SnSi4C5 (space group R3m, #160), pressurized to 6 GPa by PBE (remark: without LO-TO splitting) → highest phonon wavenumber at q = 0 (without LO–TO splitting) 939 cm-1
ZrV4N5 (space group Immm) by GFN1-xTB (tight binding) (remark: doubtful: it relaxed to a cell whose proportions differ from the given one's by over 8%; without LO-TO splitting) → highest phonon wavenumber at q = 0 (without LO–TO splitting) 772 cm-1
CuPTe2 (space group R-3m, #166) by PBEsol (remark: without LO-TO splitting) → highest phonon wavenumber at q = 0 (without LO–TO splitting) 272 cm-1
hcp Co (space group P63/mmc), at 20 GPa by PBEsol (remark: without LO-TO splitting) → highest phonon wavenumber at q = 0 (without LO–TO splitting) 329 cm-1
Mg2OsH6 (space group Fm-3m, #225), +1% equibiaxial strain in (111) by SevenNet-0 (machine-learned potential) (remark: without LO-TO splitting) → highest phonon wavenumber at q = 0 (without LO–TO splitting) 2443 cm-1
GaBNP (space group P3m1, #156), pressurized to 15 GPa by MACE-MPA-0 (machine-learned potential) (remark: without LO-TO splitting) → highest phonon wavenumber at q = 0 (without LO–TO splitting) 657 cm-1
cubic BP, +2.25% equibiaxial strain in (001) by r2SCAN+D3(BJ)-ATM (remark: without LO-TO splitting) → highest phonon wavenumber at q = 0 (without LO–TO splitting) 799 cm-1 [expt.: unstrained BP (zinc blende, F-43m): highest zone-centre phonon 794 cm⁻¹ (300 K, Raman scattering)]
Y2In3BP6 (space group Cm, #8) by PET-OMat-S (machine-learned potential) (remark: without LO-TO splitting) → highest phonon wavenumber at q = 0 (without LO–TO splitting) 660 cm-1
rock-salt ZrN by PBE (remark: without LO-TO splitting) → highest phonon wavenumber at q = 0 (without LO–TO splitting) 477 cm-1
Ga6PAs2Sb3 (space group Pm, #6) by PBEsol (remark: without LO-TO splitting) → highest phonon wavenumber at q = 0 (without LO–TO splitting) 329 cm-1
Cd5Zn3S7Se (space group P3m1, #156) by Stillinger-Weber (force field) (remark: without LO-TO splitting) → highest phonon wavenumber at q = 0 (without LO–TO splitting) 443 cm-1
CdHgTe2 (space group P-4m2, #115) by MACE-MPA-0 (machine-learned potential) (remark: without LO-TO splitting) → highest phonon wavenumber at q = 0 (without LO–TO splitting) 127 cm-1
YTaO4 (space group P-4m2, #115) by SevenNet-l3i5 (machine-learned potential) (remark: without LO-TO splitting) → highest phonon wavenumber at q = 0 (without LO–TO splitting) 653 cm-1 [expt.: YTaO4 (M fergusonite (monoclinic)): highest zone-centre phonon 825 cm⁻¹ (Raman-active modes only, Raman spectroscopy)]
Ga2B3N3P2 (space group Cm) by PET-OMat-S (machine-learned potential) (remark: without LO-TO splitting) → highest phonon wavenumber at q = 0 (without LO–TO splitting) 985 cm-1
Rb2WI6 (space group Fm-3m, #225) by PET-OMat-S (machine-learned potential) (remark: without LO-TO splitting) → highest phonon wavenumber at q = 0 (without LO–TO splitting) 153 cm-1
rock-salt CrN (space group Fm-3m) by MACE-MPA-0 (machine-learned potential) (remark: not the ground state; without LO-TO splitting) → highest phonon wavenumber at q = 0 (without LO–TO splitting) 223 cm-1 [expt.: CrN (Fm-3m): highest zone-centre phonon 403 cm⁻¹ (film, 300 K, far-infrared ellipsometry)]